{"formula": "HfZrW4Mo2C6", "sg": "Pm", "xc": "PET-OMat-S (machine-learned potential)", "bulk modulus [GPa]": 287}
{"formula": "SbICl6", "sg": "P-421m", "xc": "SevenNet-l3i5+D3(BJ) (machine-learned potential)", "bulk modulus [GPa]": 7}
{"formula": "ordered Ga0.2Al0.8Sb0.2As0.8", "sg": "Imm2, No. 44", "xc": "PET-OMAD-S (machine-learned potential)", "bulk modulus [GPa]": 63}
{"formula": "MgSnO2", "sg": "I4mm", "xc": "LDA", "elastic constant C33 [GPa]": 86.11, "elastic constant C44 [GPa]": 11.26, "Poisson's ratio (Hill average)": 0.346}
{"formula": "Mg3Sn4GeO8", "sg": "Pm, No. 6", "case": "at 3 GPa", "xc": "HSE06", "calculated smallest direct gap [eV]": 1.175}
{"formula": "ZrNbMo2N4", "sg": "P-3m1, No. 164", "xc": "MACE-MPA-0 (machine-learned potential)", "elastic constant C44 [GPa]": 49.41, "Poisson's ratio (Hill average)": 0.384, "longitudinal speed of sound in a polycrystal [km/s]": 6.806, "transverse speed of sound in a polycrystal [km/s]": 2.956, "elastic Debye temperature [K]": 448.1}
{"formula": "La6In2N", "sg": "Fm-3m", "xc": "r2SCAN", "volume [Å³ per atom]": 30.3}
{"formula": "LaRhTl4Si2", "sg": "P4/mmm, No. 123", "xc": "PET-MAD-S 1.6 (machine-learned potential)", "remark": "doubtful: it relaxed to a cell whose proportions differ from the given one's by over 8%", "bulk modulus [GPa]": 63}
{"formula": "Ni2Cu3", "sg": "Immm, No. 71", "case": "ε_biax = +2% in the (100) plane, all other strains zero", "xc": "AM05", "remark": "doubtful", "spin polarisation near the Fermi level [%]": -27.75}
{"formula": "PdSe2", "sg": "Pa-3, No. 205", "case": "+1.8% [110]/[001] shear strain", "xc": "r2SCAN", "mean distance to the nearest neighbour [Å]": 2.464, "shortest distance from Pd to its first shell of neighbours [Å]": 2.604, "longest distance from Pd to its first shell of neighbours [Å]": 2.631}
{"formula": "Li4SrAs2", "sg": "R-3m", "xc": "LAK", "calculated band gap [eV]": 1.53}
{"formula": "MnNi2", "sg": "Pnma, No. 62", "case": "cell parameters taken from MnPd2", "xc": "PBEsol", "mean distance to the nearest neighbour [Å]": 2.619, "mean distance from the Ni site to its 12 nearest neighbours [Å]": 2.713}
{"formula": "ZnTe", "sg": "P63mc, No. 186", "case": "initial space group P63mc, form 2", "xc": "r2SCAN", "volume [Å³ per atom]": 28.6, "experiment": "ZnTe (F-43m): volume 28.22 Å³/atom (diffraction)"}
{"formula": "Hf2TaZrS8", "sg": "P3m1, No. 156", "xc": "r2SCAN+rVV10", "density of states within about 0.4 eV of the Fermi level [states/eV per atom]": 0.235, "shear modulus (Hill average) [GPa]": 27.86, "Young's modulus (Hill average) [GPa]": 67.90, "elastic constant C11 [GPa]": 151.6, "elastic constant C12 [GPa]": 32.13, "elastic constant C13 [GPa]": 8.82}
{"formula": "LiBGeS4", "sg": "I-4, No. 82", "xc": "HSE06", "calculated smallest direct gap [eV]": 4.161, "hole mass (harmonic mean over directions) [m_e]": 0.611}
{"formula": "MgCu2Zn3O6", "sg": "P31m", "xc": "MACE-MPA-0 (machine-learned potential)", "volume [Å³ per atom]": 12.2}
{"formula": "CH3F", "sg": "P21/c", "xc": "PET-OMat-S+D3(BJ) (machine-learned potential)", "volume [Å³ per atom]": 9.2}
{"formula": "Hf3B2N", "sg": "P-3m1, No. 164", "case": "cell parameters taken from Hf3C2N", "xc": "PBEsol", "mean distance to the nearest neighbour [Å]": 2.269, "mean distance from the B site to its 6 nearest neighbours [Å]": 2.308}
{"formula": "CuGaSnSe4", "sg": "Imma, No. 74", "xc": "r2SCAN", "onset of strong absorption (10 per μm) [eV]": 1.324, "reflectance at 589 nm [%]": 31.23, "refractive index at 589 nm": 3.366, "extinction coefficient at 589 nm": 0.718, "refractive index at 193 nm": 1.764, "extinction coefficient at 193 nm": 2.328}
{"formula": "Kr", "sg": "Im-3m", "xc": "MACE-MPA-0+D3(BJ) (machine-learned potential)", "energy relative to the fcc structure [meV/atom]": -2.31}
{"formula": "Rh2Au", "sg": "P-3m1, No. 164", "xc": "PBEsol", "density of states within about 0.2 eV of the Fermi level [states/eV per atom]": 1.335, "mean Fermi velocity [10⁵ m/s]": 3.550, "shear modulus (Hill average) [GPa]": 95.35, "Young's modulus (Hill average) [GPa]": 252.7, "elastic constant C11 [GPa]": 407.0, "elastic constant C12 [GPa]": 179.6}
{"formula": "La3Cu2", "sg": "I4/mmm, No. 139", "xc": "SevenNet-l3i5 (machine-learned potential)", "remark": "doubtful: it relaxed to a cell whose proportions differ from the given one's by over 8%", "elastic constant C44 [GPa]": 10.70, "Poisson's ratio (Hill average)": 0.370, "longitudinal speed of sound in a polycrystal [km/s]": 2.977, "transverse speed of sound in a polycrystal [km/s]": 1.351, "elastic Debye temperature [K]": 150.7}
{"formula": "KAlSe2", "sg": "I-42d", "case": "at 8 GPa", "xc": "LDA", "calculated band gap [eV]": 2.55}
{"formula": "Ga4GeSb2Se", "sg": "I-42m, No. 121", "xc": "vdW-DF2", "elastic constant C44 [GPa]": 26.89, "Poisson's ratio (Hill average)": 0.233, "longitudinal speed of sound in a polycrystal [km/s]": 3.686, "transverse speed of sound in a polycrystal [km/s]": 2.175, "elastic Debye temperature [K]": 229.9}
{"formula": "Mn3WO6", "sg": "R-3, No. 148", "xc": "PBEsol", "remark": "not the ground state", "formation energy [eV per atom]": -1.60}
{"formula": "Sr2Ca2Sb2Se", "sg": "I4/mmm, No. 139", "xc": "TASK", "electron effective mass [electron masses]": 0.34}
{"formula": "gamma-TeO2", "case": "uniaxially strained by -2% along [001]", "xc": "SG4", "hole mass (harmonic mean over directions) [m_e]": 2.693, "median energy of the optical transitions [eV]": 5.929, "energy relative to the unstrained cell [meV/atom]": 0.990, "uniaxial stress, positive in tension [GPa]": -0.821}
{"formula": "MgHf3N4", "sg": "I4/mmm, No. 139", "case": "uniaxially strained by +2.25% along [001]", "xc": "PET-MAD-S 1.6 (machine-learned potential)", "volume [Å³ per atom]": 11.5}
{"formula": "U2O2Cl5", "sg": "Cmmm, No. 65", "xc": "r2SCAN+SOC", "magnetic moment [μB per atom]": 0.31}
{"formula": "NiIr7", "sg": "I4/mmm, No. 139", "xc": "SG4", "remark": "without LO-TO splitting", "highest zone-center phonon [cm⁻¹]": 215}
{"formula": "C6H14S5", "sg": "C2, No. 5", "case": "at 3 GPa", "xc": "MS-B86bl", "electron effective mass [electron masses]": 1.17}
{"formula": "Be3CdS4", "sg": "P-43m", "xc": "r2SCAN", "bulk modulus [GPa]": 86}